As measured, Sr2PdO3 (Immm) has a volume of 15.05 Å³/atom (diffraction). Sr2PdO3 (Immm) was studied in r2SCAN, where its volume equals 15.1 Å^3/atom.

Measurements on LiAlO2 (P41212) find a volume of 10.52 Å³/atom (diffraction). Within r2SCAN, α-LiAlO2 (R-3m) is found to have a volume of 8.0 Å^3/atom.

Within r2SCAN, the V_Te^× defect (next to 2 Al, 1 Ga and 1 In) in AlIn3Ga2Te4S4 (Pm) (28-atom cell) (remark: doubtful: the average over energy may be far from the value at the Fermi level itself, and can even change the other way) is found to have an electronic DOS in a window of about ±0.4 eV centered on the Fermi energy of 0.059 states/eV per atom.

Within HSE06, enargite-type Cu3PS4 is found to have a calculated band gap of 2.18 eV.